Computed values

In4BP5 (space group R3m) / PBEsol / C33 159.3 GPa / C44 30.22 GPa / VRH Poisson's ratio 0.345 / Vickers hardness predicted by an empirical model 3.803 GPa / polycrystalline longitudinal sound velocity 4.815 km/s / polycrystalline shear wave velocity 2.344 km/s
CaAuZn2Ge (space group I4mm) / MS2 / density of states within about 0.2 eV of the Fermi energy 0.331 states/eV per atom
CaAu2AgZn2 (space group P-3m1) / r²SCAN+rVV10 / enthalpy of formation -0.4 eV/atom
Zr3Pd4As4 (space group I-42m) / PBEsol+DMFT / maximum long-time d-shell magnetic moment in the paramagnetic phase 0.000 μ_B / max. instantaneous d moment 0.828 μ_B
Ir2ZnAl (space group P4/mmm) / r²SCAN / enthalpy of formation -0.7 eV/atom
PtAl (space group Pnma) / PET-OMAD-S (machine-learned potential) / enthalpy of formation -0.9 eV/atom [observed: PtAl (P213): formation enthalpy -199.9 kJ/mol (quoted from the de Boer and Pretorius compilations)]
SrHg2O3 (space group Immm) / MACE-MPA-0 (machine-learned potential) (remark: without LO-TO splitting) / maximum zone-center phonon frequency (no LO-TO splitting) 420 cm⁻¹
ordered Sn0.125Ge0.875 (space group P3m1) / PET-MAD-S 1.6 (machine-learned potential) / average volume per atom 25 Å3/atom
ordered Mg0.25Zn1.75Ge (space group P-43m) / r²SCAN / average volume per atom 18 Å3/atom
TaAu (space group P4/nmm), -1.2% uniaxial strain parallel to [100] / HSE06 / density of states within about 0.2 eV of the Fermi energy 0.584 states/eV per atom / mean magnitude of the group velocity on the Fermi surface 5.477 10⁵ m/s / σ (uniaxial, tension positive) -2.756 GPa
Mo (space group Im-3m), +0.5% uniaxial strain along [110] / LDA / average volume per atom 15 Å3/atom [observed: unstrained Mo (Im-3m): volume 15.58 Å³/atom (diffraction)]
Rh4Bi4Se3S (space group R3) / HSE06 / enthalpy of formation -0.6 eV/atom